Computed values

CuSrLiCl3F3 (P1, triclinic) by r2SCAN+D4 (remark: not the ground state) → average volume per atom 17.2 A^3/atom
Hf6Se5S (P-62m, hexagonal) by hybrid DFT (HSE06) → average volume per atom 18.7 A^3/atom
B1 hafnium nitride by hybrid DFT (HSE06) → average volume per atom 11.6 A^3/atom [measured: volume 11.53 Å³/atom (diffraction)]
ScYAuAg (F-43m) by DFT (r2SCAN) → average volume per atom 21.5 A^3/atom
Na2CsSbSeS3 (Cm, monoclinic) by DFT (r2SCAN) → average volume per atom 30.9 A^3/atom
Ag2CoPd3 (P4/mmm, tetragonal) by PET-OMat-S (machine-learned potential) → average volume per atom 15.4 A^3/atom
InGa6P7 (R3m) by DFT (r2SCAN) → average volume per atom 21.0 A^3/atom
ZnNiSc2 (Amm2, orthorhombic) by SevenNet-l3i5 (machine-learned potential) → average volume per atom 18.5 A^3/atom